Simulation summary

Ba4SrAu2O8 (I4/mmm, no. 139)
functional: r2SCAN
net magnetization: 0.00 μ_B/atom

MgBeAl2Si2N6 (P1, no. 1), interstitial Na atom (Na_{i})
functional: the study of a defect (r²SCAN, against HSE06's band edges)
formation energy of the defect with the Fermi level at mid-gap, under growth conditions that favour it: 4.47 eV
formation energy of interstitial Na at mid-gap, referenced to elemental Na: 4.47 eV

MgF2 (P-3m1, no. 164)
functional: r²SCAN+rVV10
calculated lowest direct bandgap: 7.78 eV
experiment: MgF2 (P42/mnm): band gap = 12.4 eV (reflectance)

MgCu (Pm-3m)
functional: r2SCAN
D_calc: 4.81 g/cm^3
atomization energy per atom: 2.86 eV atom⁻¹
density of states at the Fermi level: 0.28 per eV per atom

Na2PdPtIn (001) surface (P2/m, no. 10)
functional: RPBE
remark: on (001), C next to Pt, O to In, Na and Pd
dissociative chemisorption energy of CO2 with fragments on neighbouring sites at the RPBE level: 0.24 eV

ZrZnSi (Pnma, no. 62)
functional: r2SCAN
ΔHf: -0.62 eV atom⁻¹

Nd7B8C8TeSeS3 (Aea2, no. 41)
functional: r²SCAN+rVV10
cell volume per atom: 15.1 Å^3/atom

Ca8Sn2Te9 (01-17) surface (P-3m1, no. 164)
functional: r2SCAN
surface energy: 0.39 J/m2

Rb2Cd2BrCl5 (Pmc2_1, no. 26)
functional: r²SCAN+rVV10
ΔHf: -1.75 eV atom⁻¹

HoNi4In (Cmmm, no. 65)
functional: r2SCAN
ΔHf: -0.32 eV atom⁻¹

Hf15MoC16 (Im-3m, no. 229)
functional: r2SCAN
cell volume per atom: 12.3 Å^3/atom

IrSiP3 (Pc), (011) surface
functional: r2SCAN
remark: may be polar
surface energy: 1.48 J/m2